Computed values

## OsScGe (P-62m)
SevenNet-l3i5 (machine-learned potential) results
volume: 16.3 Å³ per atom

## Z-phase CrTaN (P4/nmm)
PET-OMat-S (machine-learned potential) results
volume: 11.2 Å³ per atom

## CsRbNb2N4 (F-43m)
PBEsol results
volume: 21.6 Å³ per atom

## CoLaSr (Cmcm)
r2SCAN results
volume: 33.7 Å³ per atom

## In6AsP5 (P31m)
r2SCAN results
volume: 26.2 Å³ per atom

## ordered ZnS0.2Se0.4Te0.4 (Cm)
PET-OMat-S (machine-learned potential) results
volume: 25.1 Å³ per atom

## CaPb3Ge2O8 (C2)
PBEsol results
volume: 15.1 Å³ per atom

## YPO4 (P6222)
MACE-MPA-0 (machine-learned potential) results
volume: 20.7 Å³ per atom
experiment: YPO4 (I41/amd): volume = 11.87 Å³/atom (diffraction)

## Sr4MgZnSb3As (Cm)
r2SCAN results
volume: 32.1 Å³ per atom

## Ta2PdTe6 (C2/m)
rVV10 results
volume: 28.5 Å³ per atom

## Ni3B (I-4)
r²SCAN+rVV10 results
volume: 9.0 Å³ per atom
experiment: Ni3B (Pnma): volume = 9.48 Å³/atom (293 K, diffraction)

## Sn2Mg2GeO8 (C2)
PBEsol results
volume: 11.8 Å³ per atom

## CoPdSb4 (P21/c)
rVV10 results
volume: 22.8 Å³ per atom

## ZrCuGa (Pnma)
r²SCAN+rVV10 results
volume: 16.2 Å³ per atom

## TaSr2NO3 (Cmcm)
MACE-MPA-0 (machine-learned potential) results
volume: 15.1 Å³ per atom

## Rb3Te2Se (P3)
HSE06 results
volume: 45.8 Å³ per atom